{"compound": "CdGa4Bi4S", "space_group": "R3m", "system": "(010) surface, 6.6 Å film", "method": "HSE06 hybrid DFT", "calculated smallest direct gap [eV]": 0.970}
{"compound": "monoclinic MgSbSe2I", "space_group": "#12", "system": "(100) slab, 6.6 Å thick", "method": "GW (G0W0@PBEsol)", "calculated smallest direct gap [eV]": 2.428}
{"compound": "Sr2AuN", "space_group": "P21/m", "system": "(010) surface, 7.8 Å film", "method": "HSE06 hybrid DFT", "remark": "doubtful: the gap is so narrow that the bands may be crossed or inverted", "calculated smallest direct gap [eV]": 0.040}
{"compound": "rhombohedral Pt3NiO8", "space_group": "#166", "system": "2D slab, N = 2 layers", "method": "DFT (PBEsol)", "calculated smallest direct gap [eV]": 0.773}
{"compound": "trigonal RbScGeBr6", "space_group": "#149", "system": "(11-20) slab, 3.5 Å thick", "method": "DFT (PBEsol)", "calculated smallest direct gap [eV]": 2.809}
{"compound": "BeCdO2", "space_group": "I-42d", "system": "(110) surface, 4.9 Å film", "method": "HSE06 hybrid DFT", "calculated smallest direct gap [eV]": 3.395}
{"compound": "rhombohedral CaLa2ZrO6", "space_group": "#148", "system": "(10-10) slab, 6.9 Å thick", "method": "HSE06 hybrid DFT", "calculated smallest direct gap [eV]": 4.648}
{"compound": "orthorhombic BaTeI", "space_group": "#71", "system": "(010) slab, 13.0 Å thick", "method": "r2SCAN meta-GGA", "calculated smallest direct gap [eV]": 1.658}
{"compound": "low cristobalite (SiO2)", "experimental value": "SiO2 (P42/mnm): optical gap = 8.75 eV (single crystal, 290 K, optical absorption threshold)", "method": "GW (G0W0@r2SCAN)", "calculated smallest direct gap [eV]": 8.723}
{"compound": "monoclinic Bi2Sb2STe5", "space_group": "#10", "system": "2D slab, N = 2 layers", "method": "TASK", "calculated smallest direct gap [eV]": 1.004}
{"compound": "tetragonal ordered PbSe0.5Te0.5", "space_group": "#141", "system": "(001) slab, 9.4 Å thick", "experimental value": "bulk PbSe0.5Te0.5 (alloy, Fm-3m): band gap = 0.3 eV (300 K, optical gap)", "method": "DFT-LDA", "calculated smallest direct gap [eV]": 0.285}
{"compound": "tetragonal AgZn2GaO4", "space_group": "#121", "system": "(100) slab, 9.6 Å thick", "method": "HSE06 hybrid DFT", "calculated smallest direct gap [eV]": 1.973}
{"compound": "GeO2", "system": "(001)-oriented film, ~10 Å thick, outermost O replaced by S", "method": "HSE06 hybrid DFT", "calculated smallest direct gap [eV]": 0.844}
{"compound": "orthorhombic Cd2HgTe3", "space_group": "#31", "system": "(010) slab, 13.8 Å thick", "method": "r2SCAN meta-GGA", "calculated smallest direct gap [eV]": 1.404}
{"compound": "orthorhombic FrZnI3", "space_group": "#36", "method": "TASK", "calculated smallest direct gap [eV]": 4.786}
{"compound": "monoclinic FeSbSe", "space_group": "#14", "method": "SCAN+rVV10", "calculated smallest direct gap [eV]": 0.815}
{"compound": "cubic CdO", "space_group": "#223", "experimental value": "CdO (Fm-3m): smallest direct gap = 2.3 eV (approximate)", "method": "HSE06 hybrid DFT", "calculated smallest direct gap [eV]": 1.551}
{"compound": "monoclinic Cd2Hg2ZnS5", "space_group": "#8", "system": "(010) slab, 8.1 Å thick", "method": "HSE06 hybrid DFT", "calculated smallest direct gap [eV]": 2.233}
{"compound": "orthorhombic SrSiO3", "space_group": "#33", "system": "(010) slab, 16.9 Å thick", "method": "HSE06 hybrid DFT", "calculated smallest direct gap [eV]": 5.344}
{"compound": "In4AlP4Sb", "space_group": "Cm", "system": "(11-20) surface, 4.2 Å film", "method": "HSE06 hybrid DFT", "calculated smallest direct gap [eV]": 2.484}
{"compound": "Pb4AsI5", "space_group": "C2/m", "method": "HSE06 hybrid DFT", "calculated smallest direct gap [eV]": 1.265}
{"compound": "CsLi2Sb", "space_group": "Pmmn", "method": "HISS+SOC", "calculated smallest direct gap [eV]": 1.542}
{"compound": "KNaGe2As2", "system": "(11-20)-oriented film, ≈8-Å-thick layer", "method": "HSE06 hybrid DFT", "calculated smallest direct gap [eV]": 1.205}
{"compound": "MgSiPAs", "system": "(010) film, about 8 Å thick ({110} on the underlying tetragonal axes), with Bi for the outermost As", "method": "HSE12", "calculated smallest direct gap [eV]": 1.597}
{"compound": "Ag3BrI2", "space_group": "Imm2", "system": "(010) surface, 6.7 Å film", "method": "HSEsol", "calculated smallest direct gap [eV]": 3.058}
{"compound": "monoclinic ZrTeS4", "space_group": "#12", "system": "2D slab, N = 5 layers", "method": "HSE06+D3", "calculated smallest direct gap [eV]": 1.559}
{"compound": "SnGeSeTe", "space_group": "R3m", "system": "(11-20) surface, 4.2 Å film", "method": "WC", "calculated smallest direct gap [eV]": 1.270}
{"compound": "gamma-H4NBr", "system": "2D slab, layer number N = 1", "method": "HSE06+D3", "calculated smallest direct gap [eV]": 6.171, "directional harmonic mean hole mass ⟨1/mh*⟩⁻¹ [m₀]": 6.225}
{"compound": "trigonal Na3InCl6", "space_group": "P-31c", "system": "(0001) surface, 18.5 Å film", "method": "DFT-LDA", "calculated smallest direct gap [eV]": 3.534}
{"compound": "tetragonal ordered Cd0.2Zn0.8O", "space_group": "#82", "system": "(100) slab, 14.7 Å thick", "method": "HSE03", "calculated smallest direct gap [eV]": 1.882}
{"compound": "delta-LiAlO2", "system": "(110) slab, 8.2 Å thick", "method": "HSE06 hybrid DFT", "calculated smallest direct gap [eV]": 5.321}
{"compound": "monoclinic Ca2WO5", "space_group": "#5", "system": "(001) slab, 21.5 Å thick", "method": "HSEsol", "calculated smallest direct gap [eV]": 5.165}